How well do first-principles methods describe BaRh2 (Fd-3m)?

Debye temperature. Calculations give 224 K with r2SCAN, 215.3 K with MACE-MPA-0 (machine-learned potential), 230.7 K with PBEsol and 228.7 K with PBE. In the lab it is 178 K (calorimetric, T³ term of the low-temperature heat capacity).

Band gap. Calculations give 0.00 eV with PBEsol, 0.00 eV with r²SCAN+SOC, 0.00 eV with r2SCAN, 0.00 eV with LDA (VWN), 0.00 eV with r²SCAN+rVV10, 0.00 eV with PBE, 0.00 eV with HSE06, 0.00 eV with WC and 0.00 eV with LDA. Measurements give 0 eV (C15, a metal, no gap).

Lattice constant a. Calculations give 7.761 Å with PBEsol and 7.864 Å with r2SCAN. In the lab it is 7.852 Å (C15).